DFT results

At the PBEsol level, KMgAs (P4/nmm) (on the lattice of KMgSb) shows a lowest q = 0 optical phonon frequency ν_opt (minus sign if imaginary) of 75.59 cm^-1. According to LDA, Ag2InGaTe4 (Fmm2) has a lowest q = 0 optical phonon frequency ν_opt (minus sign if imaginary) of 34.01 cm^-1. At the PBE+D3(BJ) level, MoS₃SeW (P3m1, no. 156) shows a lowest q = 0 optical phonon frequency ν_opt (minus sign if imaginary) of 32.45 cm^-1. According to PBEsol, chalcopyrite P₂SnZn has a lowest q = 0 optical phonon frequency ν_opt (minus sign if imaginary) of 79.66 cm^-1. At the PBEsol level, AlInN₃Sc (I4mm, no. 107) shows a lowest q = 0 optical phonon frequency ν_opt (minus sign if imaginary) of -92.81 cm^-1. According to PBEsol, α-LiGaO2 (R-3m) (-1.2% uniaxial strain along [11-20]) has a lowest q = 0 optical phonon frequency ν_opt (minus sign if imaginary) of 205.0 cm^-1, an average high-frequency dielectric constant of 3.723 and a zero-frequency electronic refractive index (directional average) of 1.929. Experiment gives unstrained LiGaO2 (Pna21) an electronic permittivity of 3.03 (along a, by spectroscopic ellipsometry) and a refractive index of 1.7768 (single crystal, at 500 nm, middle principal value). At the PBEsol level, Sn2GeSi7 (Imm2) shows a lowest q = 0 optical phonon frequency ν_opt (minus sign if imaginary) of 53.56 cm^-1. According to PET-OMat-S (machine-learned potential), Ge₃Si₂Sn (P3m1, no. 156) has a lowest q = 0 optical phonon frequency ν_opt (minus sign if imaginary) of 47.94 cm^-1. At the PBE level, double perovskite Ba₂MgO₆W (uniaxial ε_[001] = -4.5%, ε⊥ = 0) shows a lowest q = 0 optical phonon frequency ν_opt (minus sign if imaginary) of 104.9 cm^-1, an average high-frequency dielectric constant of 4.561, a zero-frequency electronic refractive index (directional average) of 2.136 and a ne − no of -0.009. At the PBEsol level, BaSrZr2O6 (Pmm2) shows a lowest q = 0 optical phonon frequency ν_opt (minus sign if imaginary) of 51.18 cm^-1, an average high-frequency dielectric constant of 4.760 and a zero-frequency electronic refractive index (directional average) of 2.182. According to PBEsol, Cu2InScO4 (P-3m1) has a lowest q = 0 optical phonon frequency ν_opt (minus sign if imaginary) of 43.40 cm^-1. According to SevenNet-0 (machine-learned potential), BiCuSe₂ (R3m, no. 160) has a lowest q = 0 optical phonon frequency ν_opt (minus sign if imaginary) of 18.31 cm^-1. At the SevenNet-l3i5 (machine-learned potential) level, Fe₃Mn (Cmmm, no. 65) shows a lowest q = 0 optical phonon frequency ν_opt (minus sign if imaginary) of -130.4 cm^-1. According to PBEsol, ordered AlP₀.₅As₀.₅ (P3m1, no. 156) ((0001) in-plane biaxial strain of -0.75%) has a lowest q = 0 optical phonon frequency ν_opt (minus sign if imaginary) of 47.41 cm^-1, an average high-frequency dielectric constant of 8.871, a zero-frequency electronic refractive index (directional average) of 2.978 and a ne − no of 0.012. According to PBE, GaSb (P6₃mc, no. 186) (in the unit cell of InSb) has a lowest q = 0 optical phonon frequency ν_opt (minus sign if imaginary) of 48.83 cm^-1. At the PBEsol level, CuNaSe (P4/nmm, no. 129) (uniaxially strained by +2.4% along [110]) shows a lowest q = 0 optical phonon frequency ν_opt (minus sign if imaginary) of 41.68 cm^-1.